Calculated properties

When C₃GeSi [Cm] is calculated with GFN1-xTB (tight binding), the volume is 10.8 Å³/atom.

When Al₂BNP₂ [Cm] is calculated with PET-MAD-S 1.6 (machine-learned potential), the shear modulus (Hill average) is 85.66 GPa, the Young's modulus (Hill average) is 209.9 GPa, the Poisson's ratio (Hill average) is 0.225, the Vickers hardness (empirical estimate) is 12.93 GPa, the longitudinal speed of sound in a polycrystal is 9.277 km/s and the transverse speed of sound in a polycrystal is 5.526 km/s.

When zinc telluride (-0.8% [111] uniaxial strain) is calculated with PET-MAD-S 1.6 (machine-learned potential), the volume is 28.4 Å³/atom. Measurements on unstrained ZnTe (F-43m) find a volume of 28.22 Å³/atom (diffraction).

When Al₂As₄Ca₃ [C2/c] ((010) in-plane biaxial strain of -2.4%) is calculated with SCAN+rVV10, the computed smallest direct gap is 1.259 eV.

We ran DFT (LDA) on AsRhS [P2₁3] (remark: doubtful: it includes the strain energy of another functional's geometry) and found that its formation energy is -0.76 eV/atom.

We ran GAM on AgSScSe [R3m] and found that its lowest optical phonon at the zone centre (negative if imaginary) is 38.03 cm⁻¹.

When CaMg₃Se₄ [Pm3̄m] is calculated with DFT (PBEsol), the bulk modulus is 61 GPa.

We ran DFT (r2SCAN) on InRbSe [Cmcm] and found that its volume is 33.9 Å³/atom.

When AgIn [Pmma] is calculated with SCAN, the density of states within about 0.2 eV of the Fermi level is 0.259 states/eV per atom and the mean Fermi velocity is 9.319 10⁵ m/s.

We ran r2SCAN+D4+SOC on GaInSeTe [P3m1] ((0001) in-plane biaxial strain of -1%) and found that its computed band gap is 0.39 eV.

When ZrPt2Ga [P63/mmc] is calculated with HSEsol, the computed band gap is 0.00 eV.

We ran DFT (LDA) on Al₄Ga₃Sb₇ [R3m] (remark: doubtful: it includes the strain energy of another functional's geometry) and found that its formation energy is -0.17 eV/atom.